Calculated properties

CaMgTl2Cl6 (R-3, no. 148) was studied in GAM, where its heat of formation equals -1.7 eV atom⁻¹. Within DFT (r2SCAN), ordered Ga0.8Al0.2P0.4Sb0.6 (Cm, no. 8) is found to have a heat of formation of -0.3 eV atom⁻¹. Within DFT (r2SCAN), AgTlS (P-6m2) is found to have a heat of formation of -0.3 eV atom⁻¹. Measurements on AgTlS (Pnma) find a formation enthalpy of -72.91 kJ/mol (298 K, EMF). Within hybrid DFT (HSE06), ScGeS (P4/nmm, no. 129) is found to have a heat of formation of -1.3 eV atom⁻¹. Within optB88-vdW, HgPb3S3Se (Pmmm, no. 47) (remark: doubtful: it includes the strain energy of another functional's geometry) is found to have a heat of formation of -0.5 eV atom⁻¹. Within MACE-MPA-0 (machine-learned potential), Y6InBiO2 (Fm-3m) is found to have a heat of formation of -1.5 eV atom⁻¹. AgCuNiSnTe4 (I-4) was studied in DFT (PBEsol), where its heat of formation equals -0.1 eV atom⁻¹. NaBaAs (P6_3/mmc, no. 194) was studied in PET-OMat-S (machine-learned potential), where its heat of formation equals -0.8 eV atom⁻¹. Ti3Al2 (R-3m, no. 166) was studied in hybrid DFT (HSE06) (remark: doubtful: it includes the strain energy of another functional's geometry), where its heat of formation equals -0.4 eV atom⁻¹. Zr4TiVN6 (P3m1, no. 156) was studied in DFT (r2SCAN), where its heat of formation equals -1.8 eV atom⁻¹. Within optPBE-vdW, GaAl3As2PSb (Cm) is found to have a heat of formation of -0.4 eV atom⁻¹. Within rev-vdW-DF2, Au2SrSnCl6 (R-3, no. 148) is found to have a heat of formation of -1.1 eV atom⁻¹. Zr4AgSnC2 (P-6m2, no. 187) was studied in DFT (r2SCAN), where its heat of formation equals -0.7 eV atom⁻¹. Within AM05, BaNiSnGe2 (I4mm, no. 107) is found to have a heat of formation of -0.5 eV atom⁻¹. Cu2ZnSnSe3S (Cm) was studied in DFT (PBEsol), where its heat of formation equals -0.4 eV atom⁻¹. Within DFT (r2SCAN), Ba2MgCu (R3m) is found to have a heat of formation of 0.0 eV atom⁻¹.